First-principles data

crystal & space group & case & experiment & theory & remark & result \\
\hline
CsNaOsO$_4$ & I$\bar{4}$ & using the RbNaOsO$_4$ cell parameters & - & optPBE-vdW & - & wavenumber of the lowest-lying optical phonon at the Brillouin zone centre (negative if imaginary) 74.52 cm-1 \\
Pb$_4$CdS$_5$ & I4 & - & - & MACE-MPA-0 (machine-learned potential) & - & wavenumber of the lowest-lying optical phonon at the Brillouin zone centre (negative if imaginary) 28.15 cm-1 \\
wurtzite boron phosphide & - & - & BP (F-43m): refractive index 3 & r2SCAN+D3(BJ) & doubtful & orientationally averaged refractive index in the long-wavelength limit 2.945 \\
3R-molybdenum diselenide & - & - & MoSe2 (monolayer, P63/mmc): highest zone-centre phonon 355.1 cm⁻¹ (monolayer, 4 K, near-resonant Raman) & r2SCAN+D3(BJ) & without LO-TO splitting & top zone-centre optical mode 354 cm-1 \\
TiTaCd$_2$ & P4/mmm & - & - & MACE-MPA-0 (machine-learned potential) & - & elastic stiffness coefficient c$_{44}$ 80.95 GPa; Poisson's ratio from the Hill-averaged bulk and shear moduli 0.360; aggregate compressional wave velocity V$_P$ 4.138 km/s; S-wave velocity of the polycrystalline material 1.937 km/s; Debye temperature from elastic constants 244.7 K \\
Sc$_2$Se$_2$O$_6$ClF & Pm & - & - & r2SCAN & - & wavenumber of the lowest-lying optical phonon at the Brillouin zone centre (negative if imaginary) 57.98 cm-1; relative permittivity ε$_r$ (electronic contribution, averaged over directions) 3.201; orientationally averaged refractive index in the long-wavelength limit 1.789 \\
InPbTe & R$\bar{3}$m & - & - & HISS+SOC & - & theoretical E$_{gap}$ 0.00 eV \\
NiAg$_2$In$_4$ & R$\bar{3}$m & - & - & SevenNet-0 (machine-learned potential) & - & heat of formation -0.02 eV per atom \\
NiAs-type PtSn & P63/mmc & -1.5% biaxial strain in the (0001) plane & - & PET-OMat-S (machine-learned potential) & without LO-TO splitting & top zone-centre optical mode 175 cm-1 \\
WMoNiAl & F-43m & - & - & SOGGA11 & - & volume 14.6 Å³/atom \\
CoPt$_2$Ni & P4/mmm & - & - & EAM (force field) & - & volume 12.8 Å³/atom \\
Y2CoRu3P4 & C222 & -1% biaxial strain in the (001) plane & - & PBEsol & - & wavenumber of the lowest-lying optical phonon at the Brillouin zone centre (negative if imaginary) 114.7 cm-1 \\